EuF2 (Fm-3m) / B3LYP / ΔH$_f$ -4.14 eV/atom; vs expt.: formation enthalpy = -1188 kJ/mol
NiWO4 (P2/c) / B3LYP / lattice parameter along the a axis 4.646 Å / b-axis length 5.733 Å / lattice parameter c 4.952 Å / β angle 90.07 degrees; vs expt.: a = 4.599, b = 5.664 Å (monoclinic wolframite, 300 K, powder XRD, on the paper's own axes)
C40 NbSi2 (P6222) / revPBE+D3 / lattice parameter along the a axis 4.710 Å / lattice parameter c 6.507 Å; vs expt.: a = 4.8, c = 6.59 Å (C40)
2-manganese tetraphosphide / PBE0 / computed minimum vertical gap between the valence and conduction bands 2.44 eV; vs expt.: MnP4 (monoclinic 8-layer (8L), C2/c): band gap = 0.28 eV (single crystal, thermal gap, twice the resistivity activation energy, resistivity vs temperature)
tetragonal Tl$_2$CdSnSe$_4$ (I$\bar{4}$2m) / r2SCAN0 / ΔH$_f$ -0.62 eV/atom
Hg7InS6Cl5 (P-1) / r2SCAN+D4 / mean atomic volume 25.5 A^3/atom; vs expt.: volume = 25.02 Å³/atom (293 K, diffraction)
trigonal barium magnesium tantalate (P$\bar{3}$m1) / vdW-DF2 / mean atomic volume 14.7 A^3/atom; vs expt.: volume = 13.65 Å³/atom (diffraction)
HfMo2 (Fd-3m) / MS2 / mean atomic volume 17.6 A^3/atom; vs expt.: volume = 17.97 Å³/atom (diffraction)
M-type hexaferrite SrFe$_{12}$O$_{19}$ / PBE / Fe spin moment 3.42 μ_B / O spin moment 0.35 μ_B
Hf2InC MAX phase (P63/mmc) / r2SCAN+rVV10 / longitudinal sound speed c$_l$ 4.94 km s⁻¹ / transverse elastic wave velocity 3.00 km s⁻¹ / θ$_D$ 380 K; vs expt.: Debye temperature = 330 K (211 MAX phase, calorimetric)
alamosite (lead metasilicate) / HSE06 / lattice parameter along the a axis 11.354 Å / b-axis length 7.113 Å / lattice parameter c 13.101 Å / β angle 119.86 degrees; vs expt.: a = 11.195, b = 7.037 Å (single crystal, single-crystal X-ray diffraction, on the paper's own axes)
aluminum arsenide / MS2 / zone-center TO phonon frequency 366 cm⁻¹; vs expt.: zone-centre TO phonon = 361 cm⁻¹